Computed values

compound, symmetry, case, functional, remark, result, observed
rock-salt RbBr, Fm-3m, +1.5% biaxial strain in the (110) plane, PBE, -, average volume per atom 44.0 Å3/atom, unstrained RbBr (Fm-3m): volume 40.65 Å³/atom (diffraction)
antiperovskite Fe₃MnN, -, -, TPSS, -, net spin moment 2.18 μB/atom, -
Tl2Te5, I4/m, -, PBE, without LO-TO splitting, top zone-centre optical mode 145 cm-1, -
GeO₂Pb, "Cm, No. 8", -, LDA, -, average volume per atom 16.1 Å3/atom, -
Se₄SnZr, "I4̄, No. 82", "(001) biaxial strain, ε = +3%", r²SCAN, -, out-of-plane strain normal to (001) -3.252 %, -
ordered AlP₀.₇₅As₀.₂₅, "R3m, No. 160", -, GFN1-xTB (tight binding), -, VRH shear modulus G 35.45 GPa; Hill-averaged Young's modulus 90.81 GPa; stiffness matrix element C11 124.2 GPa; stiffness matrix element C12 45.52 GPa; stiffness matrix element C13 37.24 GPa; stiffness matrix element C33 132.5 GPa, -
Au₂P₂Pb, "Cmcm, No. 63", -, PBE, -, formation energy per atom -0.17 eV atom⁻¹, -
MoSeTe, P-6m2, +0.75% biaxial strain in the (0001) plane, HSE06, -, theoretical E_g 0.73 eV, -
Y2ScInN4, Cm, "-2.25% uniaxial strain along [100], other dimensions held", PET-OMAD-S (machine-learned potential), -, E(ε) − E(0) 6.770 meV atom⁻¹; σ_uniaxial (tensile > 0) -7.440 GPa, -
Er4CrGa12, Im-3m, -, PBE, -, average volume per atom 18.6 Å3/atom, -
rock-salt yttrium(III) nitride, "Fm3̄m, No. 225", uniaxially strained by +0.8% along [110], PET-OMat-S+D3(BJ) (machine-learned potential), -, E(ε) − E(0) 0.805 meV atom⁻¹; σ_uniaxial (tensile > 0) 2.269 GPa, -
Al₅Cu₅Fe₂Y, "Cm, No. 8", -, PBE, -, average volume per atom 14.4 Å3/atom, -
ordered Mg₀.₅Cd₀.₅Te, "P3m1, No. 156", at 8 gigapascals, optB88-vdW, -, electron effective mass 0.14 m₀, -
α-SnO, P4/nmm, -0.8% biaxial strain in the (100) plane, LDA, -, average volume per atom 16.5 Å3/atom, unstrained SnO (P4/nmm): volume 17.48 Å³/atom (diffraction)
ordered Ba₀.₅Sr₀.₅ZrO₃, "Amm2, No. 38", -, HSE06@PBE, -, theoretical E_g 5.16 eV, -
rutile titanium(IV) oxide, -, at 2.5 gigapascals, PBE, -, relative volume variation -1.191 %, -